1. LiAgIn2S4 [I-4, No. 82]: HSE06 lattice constant a 5.819 Å, lattice constant c 11.26 Å, density 4.116 g/cm³, mean distance to the nearest neighbour 2.476 Å, mean distance from S to its 4 nearest neighbours 2.494 Å
2. AlS [C2/m, No. 12]: rev-vdW-DF2 theoretical band gap 1.32 eV
3. GaIn3As4 [P2/m]: r2SCAN-L theoretical band gap 0.00 eV [lab value: GaIn3As4 (alloy, F-43m): band gap = 0.57 eV (13 K, photoluminescence)]
4. NbFe4 [I4/mmm, No. 139]: PBEsol volume 12.2 Å³/atom
5. rutile TaO2: PBEsol density of states within about 0.2 eV of the Fermi level 0.406 states/eV per atom
6. BaCdAu2Zn [F222]: r2SCAN density of states within about 0.2 eV of the Fermi level 0.409 states/eV per atom
7. TaAu2Cu [P4/mmm, No. 123]: PBEsol bulk modulus 191 GPa
8. LaRuCoAs2 [I-4m2, No. 119], cell parameters taken from SrRuCoAs2: PBEsol resistivity from phonons at 300 K (in the basal plane) 54.96 μΩ cm, resistivity from phonons at 300 K (along c) 28.23 μΩ cm, electron-phonon coupling constant λ 0.430, electrons' mean free path at 300 K 4.508 nm